DFT results

Crystal & Space group & System & Method & Remark & Result & measured \\
\hline
CmPt$_2$ & #227 & at 3 gigapascals & r²SCAN & - & volume 19 Å³ per atom & - \\
cubic ruthenium diselenide & - & - & HSE & - & calculated smallest direct gap 1.419 eV & - \\
Ni2AsI & R3m & at 0.5 GPa & r²SCAN+rVV10 & - & volume 20 Å³ per atom & - \\
BaAl$_2$TiO$_6$ & #148 & - & HSE & - & energy of formation -3.2 eV per atom & - \\
Fe$_2$Sn & #164 & ISPIN = 1 & GGA-PBEsol & - & density of states within about 0.4 eV of the Fermi level 1.947 states/eV per atom; energy relative to the ferromagnetic start 292.0 meV per Fe atom & - \\
Cs2YScO4 & P-3m1 & - & rSCAN & - & hole mass (harmonic mean over directions) 1.308 m_e & - \\
C$_{26}$H$_{34}$N$_4$ & #2 & - & r²SCAN+rVV10 & doubtful & mean electron mass 2.46 electron masses & - \\
Mg$_2$ScNbO$_6$ & #225 & - & HSE & - & calculated band gap 2.4 eV & - \\
Ni$_3$Cu$_2$Ga & #65 & - & MS2 & - & density of states within about 0.2 eV of the Fermi level 0.571 states/eV per atom & - \\
CsAlTe$_2$ & #71 & at 8 gigapascals & GGA-PBEsol & - & volume 30 Å³ per atom & - \\
MgHfZnCd & #8 & - & vdW-DF-cx & doubtful: it includes the strain energy of another functional's geometry & energy of formation -0.1 eV per atom & - \\
GaAl3P3As & R3m & - & HSE & - & density 3.136 g/cm³; mean distance to the nearest neighbour 2.385 Å; lattice constant a 7.814 Å; lattice constant c 9.568 Å; mean distance from the As site to its 4 nearest neighbours 2.432 Å & - \\
Cs$_3$RbRhO$_4$ & #8 & under +3.6% shear between [010] and [100] & M08-HX & - & calculated band gap 5.1 eV & - \\
NbMoSe$_4$ & #160 & - & BEEF-vdW & - & density of states within about 0.4 eV of the Fermi level 0.401 states/eV per atom & - \\
KNiGaF$_6$ & #149 & parallel magnetic moments & LDA (VWN) & - & largest spin moment on one atom 1.663 μB & - \\
silicon dioxide & #182 & -2% [1$\bar{1}$00] uniaxial strain & r²SCAN & - & volume 15 Å³ per atom & unstrained SiO2 (P3221): volume 12.58 Å³/atom (298 K, diffraction) \\
ordered ScAs$_{0.5}$Sb$_{0.5}$ & #166 & - & SevenNet-l3i5 (machine-learned potential) & - & bulk modulus 72 GPa & - \\
ordered CsGa$_{0.5}$In$_{0.5}$I$_3$ & #123 & - & MACE-MPA-0 (machine-learned potential) & - & volume 45 Å³ per atom & - \\
KAgHgS$_2$ & #12 & (010) plane strained biaxially by -1.5% & SevenNet-l3i5 (machine-learned potential) & - & energy relative to the unstrained cell 1.452 meV/atom; mean in-plane stress, positive in tension -0.552 GPa & - \\
Cu$_2$GaFeO$_4$ & #187 & under +2.25% shear between [1$\bar{1}$00] and [0001] & PBEsol+DMFT & - & largest lasting moment of a d shell in the paramagnet 4.732 μB; largest instantaneous moment of a d shell 4.757 μB & - \\
lead(II,IV) oxide & #55 & under uniaxial strain of +1% in the [100] direction, other dimensions fixed & r²SCAN & - & hole mass (harmonic mean over directions) 0.586 m_e; energy relative to the unstrained cell 0.268 meV/atom; uniaxial stress, positive in tension 0.487 GPa & - \\
Ba2Ru3O8 & C2/m & -3.6% biaxial strain in the (001) plane, other dimensions held & MACE-MPA-0 (machine-learned potential) & - & energy relative to the unstrained cell 26.90 meV/atom; mean in-plane stress, positive in tension -8.318 GPa & - \\
In2F3 & C2/m & +1.5% biaxial strain in the (001) plane & HSE & - & volume 19 Å³ per atom & - \\
Tl3SeO4F & I4/mcm & - & GGA-PBEsol & - & hole mass (harmonic mean over directions) 0.848 m_e & - \\